Computed values

## (010)-oriented double perovskite La2MgO6Ti surface, 11.3 Å thick layer
LDA results
electron affinity χ: 3.1 eV

## PdNiSi2 in Pmn21, (010) surface, 10.7 Å film
PBEsol results
surface formation energy: 1.9 J m⁻²

## (110)-oriented fluorite calcium fluoride surface, 9.4 Å thick layer
PBEsol results
computed smallest valence-to-conduction band gap at the same k-point: 5.774 eV
measured: bulk CaF2 (Fm-3m): smallest direct gap 12.1 eV (far-UV reflectance)

## (010)-oriented MoW5 surface in Cmmm, 8.9 Å thick layer
r2SCAN results
work function Φ: 4.8 eV

## (010)-oriented AlCu2InO4 surface in C2/m, 4.6 Å thick layer
PBE results
remark: doubtful: it includes the strain energy of another functional's geometry
surface formation energy: 0.9 J m⁻²

## MoSe6Te2W3 in Pm
MACE-MPA-0 (machine-learned potential) results
remark: doubtful: it includes the strain energy of another functional's geometry
formation energy per atom: -0.4 eV per atom

## GeO7SiY2 in Cm
r2SCAN results
formation energy per atom: -3.2 eV per atom

## MoO9Re2 in P-3m1
PET-MAD-S 1.6 (machine-learned potential) results
volume: 13 Å³/atom

## Cd4ZnS3Se2 in Imm2, (100) surface, 8.2 Å film
LDA results
VBM depth below vacuum: 6.0 eV

## CoPdNi in P-3m1
LDA results
electronic density of states near the Fermi level (within about 0.4 eV): 1.327 states/eV per atom
degree of spin polarisation around EF: -60.72 %
max. atomic spin moment ms: 1.758 μ_B

## C3Ta2Zr in P-3m1
PBEsol results
length of lattice vector a: 3.191 Å
c lattice constant: 7.817 Å

## (11-20)-oriented AgIn surface in P3m1, 6.2 Å thick layer
PBEsol results
work function Φ: 4.3 eV